Calculations on LuLi2GaS4 [I-4] with GGA-PBEsol yield a calculated electronic band gap of 2.98 eV. Calculations on Pd5Pt [P4/mmm] (on the lattice of Pd5Ni) with HSE yield a calculated electronic band gap of 0.00 eV. With HSE, we obtain for MgCu5 [P-62m] a calculated electronic band gap of 0.00 eV. With r2SCAN+D3(BJ)-ATM, we obtain for Ag2InGaSe4 [I-42m] a calculated electronic band gap of 0.30 eV. In the lab, AgGa0.5In0.5Se2 (alloy, I-42d) shows a band gap of 1.4 eV (optical transmission edge). With HSE, we obtain for Ta2TiMo3 [P4/mmm] a calculated electronic band gap of 0.00 eV. With MS2, we obtain for Ni3Sn-type LaAl3 [P63/mmc] a calculated electronic band gap of 0.00 eV. Calculations on SnSi3Ge6 [Cm] (+1.12% shear strain between [010] and [100]) with r2SCAN+rVV10 yield a calculated electronic band gap of 0.49 eV. Calculations on CeCoGe3 [I4mm] with HSE yield a calculated electronic band gap of 0.00 eV. When it is measured, the band gap is 0 eV (a metal, no gap). Calculations on Li4CuNBrCl [Imm2] (-1% biaxial strain in the (010) plane) with GW (G0W0 from r2SCAN) yield a calculated electronic band gap of 2.02 eV. Calculations on CaInN [P4/nmm] (on the lattice of SrInN) with TM yield a calculated electronic band gap of 0.00 eV. With evGW@r2SCAN, we obtain for MgCuAgHfTe4 [I-4] a calculated electronic band gap of 2.05 eV. With HISS, we obtain for NaLi3B2F10 [C2/m] (+1% biaxial strain in the (001) plane, other dimensions held) a calculated electronic band gap of 10.76 eV. With HSE, we obtain for ScMo5 [C2/m] (-0.75% biaxial strain in the (001) plane) a calculated electronic band gap of 0.00 eV. Calculations on SrO [P63/mmc] (started as P63/mmc) with GW (G0W0 from r2SCAN) yield a calculated electronic band gap of 4.18 eV. Experiment gives SrO (Fm-3m) a band gap of 5.8 eV. With HSE, we obtain for PtGa2S4 [C2/m] (remark: doubtful: a missing or small moment may come from starting with too little spin, or none) a calculated electronic band gap of 0.00 eV. With HSE, we obtain for Cs2SeF2Br4 [I4/mmm] a calculated electronic band gap of 2.65 eV. With DD-PBE0, we obtain for Na2LaO6I [R-3] (-1% biaxial strain in the (11-20) plane) a calculated electronic band gap of 5.80 eV. With r2SCAN+SOC, we obtain for In2AlAsSb2 [P3m1] (+2% biaxial strain in the (0001) plane) a calculated electronic band gap of 0.00 eV. With rSCAN, we obtain for VHf2WC4 [Pmmm] a calculated electronic band gap of 0.00 eV. With LDA, we obtain for InAlO3 [R3m] (+1% uniaxial strain along [11-20]) a calculated electronic band gap of 2.13 eV. With r2SCAN+rVV10, we obtain for Ga7AlS8 [P3m1] (+0.5% uniaxial strain along [11-20]) a calculated electronic band gap of 1.64 eV. With GGA-PBEsol, we obtain for Al7N2P4As [R3m] (on the lattice of Ga7N2P4As) a calculated electronic band gap of 0.00 eV. With SCAN0, we obtain for K2SrCd2S4 [C2/m] a calculated electronic band gap of 3.58 eV. Calculations on thortveitite-type Sc2Ge2O7 with optB88-vdW yield a calculated electronic band gap of 4.21 eV. Calculations on Ta5Al [Cmmm] with vdW-DF-cx yield a calculated electronic band gap of 0.00 eV. With rev-vdW-DF2, we obtain for LaPdGeC [P4/nmm] a calculated electronic band gap of 0.00 eV. With SCAN+rVV10, we obtain for rutile (TiO2) (+5.4% shear strain between [110] and [001]) a calculated electronic band gap of 2.18 eV. In experiments on unstrained TiO2 (rutile, P42/mnm), the band gap is 3.0 eV. Calculations on Cu2GeS3 [Imm2] with HSE (remark: doubtful) yield a calculated electronic band gap of 0.64 eV. Experimentally, Cu2GeS3 (Cc) has a band gap of 1.59 eV (exciton photoluminescence). With HSE, we obtain for BeMg2ZnSeTe3 [Amm2] a calculated electronic band gap of 2.20 eV. With r²SCAN, we obtain for YScS4 [P-1] a calculated electronic band gap of 1.89 eV. With GW (G0W0 from r2SCAN), we obtain for tetradymite-type Bi2Te2Se [R-3m] (+1.5% uniaxial strain along [1-100]) a calculated electronic band gap of 0.59 eV. Experimentally, unstrained Bi2Te2Se (kawazulite, rhombohedral tetradymite-type, R-3m) has a band gap of 0.3 eV (single crystal, 295 K, infrared reflectance with Kramers-Kronig analysis). With HSE, we obtain for Sr2Ca2MgCdAs2Sb2 [Cm] a calculated electronic band gap of 1.45 eV.